DFT results

NiAs-type TiS by DFT (PBEsol) => volume 14.3 Å³/atom [experiment: volume 15.18 Å³/atom (diffraction)]
MoHfSi in Pnma by CHGNet 0.3.0 (machine-learned potential) => volume 16.8 Å³/atom
Ga2CaSe4 in I-4 by DFT-LDA => volume 24.6 Å³/atom [experiment: Ga2CaSe4 (Fddd): volume 25.00 Å³/atom (diffraction)]
alpha-BiLi, at 4 GPa by CHGNet 0.3.0 (machine-learned potential) (remark: doubtful: it relaxed to a cell whose proportions differ from the given one's by over 8%) => volume 21.3 Å³/atom
Al2In2N3P in Pmm2 by DFT (PBEsol) => volume 14.8 Å³/atom
PtIrW2 in Pmm2 by DFT (PBE) => volume 15.3 Å³/atom
ReMnO3F2 in Cmcm by PBE+U => volume 13.8 Å³/atom
Li4CS6O in P31m by DFT (PBE) => volume 15.8 Å³/atom
VZr2HfS8 in Amm2 by DFT (PBEsol) => volume 22.5 Å³/atom
NiPt2Co in P3m1 by DFT (PBEsol) => volume 13.1 Å³/atom
beta-AgI by DFT-LDA => volume 32.3 Å³/atom [experiment: volume 34.03 Å³/atom (diffraction)]
Ti8C5 in R-3m, at 8 GPa by PET-OMat-S (machine-learned potential) => volume 11.9 Å³/atom
BaEuTi2O6 in I-42m by MACE-MPA-0 (machine-learned potential) => volume 12.7 Å³/atom
SiO2 in P6_222 by PET-MAD-S 1.6 (machine-learned potential) => volume 13.7 Å³/atom [experiment: volume 13.23 Å³/atom (diffraction)]
cubic CdTe by DFT (PBE) => volume 36.3 Å³/atom [experiment: volume 34.01 Å³/atom (diffraction)]
WHfO5 in I4mm by DFT-LDA => volume 18.8 Å³/atom
bcc Ta, at 12 GPa by r2SCAN meta-GGA => volume 17.2 Å³/atom [experiment: Ta (Im-3m) at ambient pressure: volume 18.06 Å³/atom (diffraction)]
ordered Si0.5Ge0.5 in R-3m, ε_biax = +1% in the (0001) plane by DFT (PBEsol) => volume 21.8 Å³/atom
Ni2BaGeSi in I4mm by DFT-LDA => volume 18.3 Å³/atom
stannite-type FeCu2GeSe4 by DFT (PBEsol) => volume 21.0 Å³/atom
hexagonal Na3Sb in P63/mmc by CHGNet 0.3.0 (machine-learned potential) => volume 30.4 Å³/atom [experiment: volume 29.48 Å³/atom (diffraction)]
ordered W0.8Mo0.2N in Cm, uniaxial [100] strain of +1% by PET-MAD-S 1.6 (machine-learned potential) => volume 10.1 Å³/atom
Pt3PbCaO8 in R3m, uniaxial [11-20] strain of -1.5% by PET-OMat-S (machine-learned potential) => volume 14.3 Å³/atom
TaScO4 in Cmc2_1, uniaxial [010] strain of +1.5% by DFT (PBEsol) => volume 12.7 Å³/atom